First-principles data

MoAu2 (space group P6/mmm) by r2SCAN+SOC -> density of states N(E) averaged over approximately E$_F$ ± 0.2 eV 0.810 states/eV per atom, maximum local spin moment 0.797 μ_B, maximum absolute local orbital moment 0.030 μ_B
AlBiS (aluminum bismuth sulfide) (space group Cmc2$_1$) by r²SCAN -> distance from Al to its farthest first-shell neighbor 2.359 angstrom
Pb$_3$Zn$_2$S$_5$ (lead zinc sulfide) (space group I4/mmm) by GGA-PBEsol -> calculated minimum direct band gap 0.521 eV
intermetallic CrIr$_7$ (space group Fm$\bar{3}$m), +1.5% biaxial strain in the (111) plane by GGA-PBEsol -> mean atomic volume 14.1 A^3/atom
SrMgO$_2$ (strontium magnesium oxide) (space group Cmcm) by rigid-ion Morse (force field) (remark: without LO-TO splitting) -> top zone-centre optical mode 697 1/cm
Co2FeSi (space group P42/mmc) by BEEF-vdW -> heat of formation -0.30 eV/atom; vs measured: Co2FeSi (Fm-3m): formation enthalpy -154 kJ/mol (powder, 298 K, high-temperature direct synthesis calorimetry)
Au5Zn (space group P-62m), -1.5% uniaxial strain along [0001] by TM -> density of states N(E) averaged over approximately E$_F$ ± 0.2 eV 0.275 states/eV per atom
intermetallic Nb$_5$CuAl$_4$ (space group P4/mmm), +0.8% biaxial strain in the (110) plane by r²SCAN -> mean atomic volume 16.3 A^3/atom
TiMo$_2$S$_2$Se$_4$ (space group P3m1), at 0.5 GPa by r2SCAN+rVV10 -> mean atomic volume 19.7 A^3/atom
intermetallic Mn$_2$Co$_4$Pd (space group R3m) by MACE-MPA-0 (machine-learned potential) (remark: without LO-TO splitting) -> top zone-centre optical mode 232 1/cm
LaLiCdAs$_2$ (lanthanum lithium cadmium arsenide) (space group P3m1) by r²SCAN -> heat of formation -1.10 eV/atom
Co2PtNi4 (space group Imm2) by EAM (force field) -> bulk modulus B 186 GPa
CaLuSi$_2$ (calcium lutetium silicide) (space group Amm2) by GGA-PBEsol (remark: without LO-TO splitting) -> top zone-centre optical mode 379 1/cm
intermetallic V$_3$Rh$_3$Co$_2$ (space group Immm), at 8 GPa by GGA-PBEsol -> density of states N(E) averaged over approximately E$_F$ ± 0.2 eV 1.108 states/eV per atom, DOS spin polarization near E$_F$ 0.75 %, maximum local spin moment 0.329 μ_B
intermetallic Ag$_2$Cu$_5$ (space group C2/c) by SevenNet-l3i5 (machine-learned potential) -> polycrystalline shear modulus in the Voigt-Reuss-Hill approximation 29.01 GPa, isotropic Young's modulus in the Voigt–Reuss–Hill (VRH) scheme 80.87 GPa, VRH Poisson's ratio 0.394, longitudinal sound speed in the polycrystalline material 4.227 km/s, shear sound speed (polycrystalline) 1.768 km/s, Θ$_D$ (elastic) 249.2 K
ordered In$_{0.6}$Ga$_{0.4}$P (space group I$\bar{4}$m2) by r²SCAN -> directional harmonic mean hole mass ⟨1/m$_h$*⟩⁻¹ 0.196 m₀
K2O6RuSc (space group #225) by GGA-PBEsol (remark: without LO-TO splitting) -> top zone-centre optical mode 801 1/cm
Y$_3$Sc$_3$Zn$_2$N$_2$ (yttrium scandium zinc nitride) (space group R$\bar{3}$m) by GGA-PBEsol -> heat of formation -0.92 eV/atom
La$_4$Pb$_2$O (lanthanum lead oxide) (space group I4/mmm) by GGA-PBEsol -> heat of formation -1.25 eV/atom
Zr$_2$Ti$_4$FeAs$_2$ (zirconium titanium iron arsenide) (space group Amm2) by r²SCAN -> mean atomic volume 16.9 A^3/atom
FeNb$_2$S$_6$ (iron niobium sulfide) (space group Cm), Cm order with 67% unlike pairs by PBEsol+DMFT -> largest persistent d-electron local moment in the paramagnet 0.055 μ_B, maximum instantaneous local moment of a d shell 1.699 μ_B
intermetallic NbRu$_3$ (space group I4/mmm), -1.2% uniaxial strain along [001] by r2SCAN+rVV10 -> density of states N(E) averaged over approximately E$_F$ ± 0.2 eV 1.020 states/eV per atom, average Fermi velocity 4.600 10⁵ m/s, strain energy 2.005 meV per atom, σ$_{uniaxial}$ (tensile > 0) -3.130 GPa
PbAg$_2$GeO$_4$ (space group I222), at 16 GPa by vdW-DF-C09 -> calculated VBM–CBM gap 0.67 eV
Ba2Zn2Sn (space group C2/c) by GGA-PBEsol -> lowest optical phonon frequency at Γ (imaginary shown as negative) 45.13 1/cm
ε-Ag$_3$Sn (space group Pmmn) by HSE06 -> mean atomic volume 19.1 A^3/atom; vs measured: volume 18.49 Å³/atom (diffraction)
intermetallic Fe$_4$Pt$_3$Ni (space group Pmmm) by GGA-PBEsol -> density of states N(E) averaged over approximately E$_F$ ± 0.2 eV 0.694 states/eV per atom, DOS spin polarization near E$_F$ -31.40 %, maximum local spin moment 2.836 μ_B, magnetocrystalline anisotropy energy (positive for an easy axis) -0.681 meV per atom, E$_{MCA}$/V (easy axis positive) -8.537 MJ/m³, μ$_{orb}$ of the most magnetic element 0.058 μ_B
ordered Cs$_2$CaCl$_2$I$_{0.5}$Br$_{1.5}$ (space group Amm2), +1% uniaxial strain along [010], other dimensions held by RS-DDH (remark: doubtful: differences from other cells or methods may come from unequal k-meshes, smearings or other settings) -> calculated VBM–CBM gap 6.86 eV
C$_9$H$_{10}$As$_2$ (space group P2$_1$) by HSE06+D3 -> calculated VBM–CBM gap 4.05 eV
AgLi$_2$IrH$_6$ (silver lithium iridium hydride) (space group P$\bar{3}$m1), -0.5% biaxial strain in the (0001) plane by HSE06+BSE -> E$_b$^exc of the direct-exciton ground state 0.510 eV, BSE refractive index at 589 nm 2.195
KIrSe$_2$ (potassium iridium selenide) (space group P$\bar{3}$m1), on the lattice of KIrS2 by SevenNet-0 (machine-learned potential) -> elastic constant C$_{44}$ 33.20 GPa, VRH Poisson's ratio 0.350, longitudinal sound speed in the polycrystalline material 3.966 km/s, shear sound speed (polycrystalline) 1.906 km/s, Θ$_D$ (elastic) 230.4 K
TlCdCrI6 (space group P312) by vdW-DF2 -> magnetic moment 0.33 Bohr magnetons per atom
ordered GaI$_{0.5}$Br$_{0.5}$ (space group C2/m) by HSE06+D3(BJ) -> calculated minimum direct band gap 1.177 eV